When Al<sub>3</sub>Nb<sub>3</sub>N<sub>8</sub> (Pm, #6) is calculated with SevenNet-l3i5 (machine-learned potential), the atomic volume is 13.7 Å³ per atom.
When Fe<sub>2</sub>Pd<sub>3</sub> (I4/mmm, #139) (fixed Fe<sub>2</sub>Co<sub>3</sub> cell) is calculated with DFT (PBE), the ⟨d<sub>NN</sub>⟩ is 2.409 angstrom and the average distance from the Pd site to its first coordination shell is 2.596 angstrom.
We ran DFT (LDA) on CdBrI (P-4m2, #115) and found that its C<sub>33</sub> is 22.47 GPa and its C<sub>44</sub> is 8.42 GPa.
We ran DFT (r2SCAN) on a two-dimensional structure of WAsBr (biaxially strained in plane by +2%) and found that its total energy per atom referenced to zero strain is 8.957 meV atom⁻¹ and its average in-plane stress (tensile positive) is 2.292 N/m.
Experimentally, GeO2 (P3121) has a formation enthalpy of -550 kJ/mol, or -1.9 eV/atom (298 K, thermochemical tables). We ran DFT (r2SCAN) on α-cristobalite germania and found that its ΔE<sub>f</sub> is -1.77 eV per atom.
When MnVO<sub>2</sub>S<sub>2</sub> (Pm, #6) (at 8 GPa) is calculated with DFT (PBEsol), the atomic volume is 11.9 Å³ per atom.
We ran PET-OMAD-S (machine-learned potential) on MgZnSn2O6 (Pm) (+1.5% uniaxial strain along [010], other dimensions held) and found that its total energy per atom referenced to zero strain is 1.605 meV atom⁻¹ and its longitudinal stress in uniaxial tension (+) or compression (−) is 2.846 GPa.
When MnGa2S4 (I-4) (spins ferromagnetic) is calculated with rSCAN, the largest on-site spin moment is 4.303 Bohr magnetons.
We ran DFT (PBE) on Ru2Co3AgAl6 (P-3m1) and found that its unit-cell edge length a is 4.191 angstrom, its unit-cell parameter c is 10.32 angstrom, its volumetric mass density is 6.861 g cm⁻³ and its ⟨d<sub>NN</sub>⟩ is 2.509 angstrom.
We ran DFT (r2SCAN) on Cs2Mn3ZrF12 (R-3m) and found that its net spin moment is 0.28 μB per atom.
When IrCu<sub>3</sub> (C2/m, #12) is calculated with DFT (r2SCAN), the DOS within ~0.2 eV of E<sub>F</sub> is 0.640 states/eV per atom and the average electron speed at the Fermi level is 3.953 10⁵ m/s.
When ordered Sn<sub>0.25</sub>Si<sub>0.75</sub>O<sub>2</sub> (C2/m, #12) is calculated with vdW-DF-C09, the hole effective mass (harmonic mean over directions) is 1.325 mₑ.
When InGaMgO4 (R3m) (+1% uniaxial strain along [0001], other dimensions held) is calculated with DFT (PBEsol), the conduction-band effective mass is 0.24 mₑ.
When lithium indium sulfide (LiInS<sub>2</sub>) (P3m1, #156) is calculated with DFT (PBEsol), the conduction-band effective mass is 0.17 mₑ.
When SrCu5 (P6/mmm) is measured, the volume is 16.21 Å³/atom (diffraction). We ran DFT (r2SCAN) on CaCu5-type SrCu5 (P6/mmm) and found that its atomic volume is 15.7 Å³ per atom.
We ran rev-vdW-DF2 on Sc<sub>6</sub>Se<sub>2</sub>Te<sub>7</sub> (C2/m, #12) and found that its computed smallest valence-to-conduction band gap at the same k-point is 1.162 eV.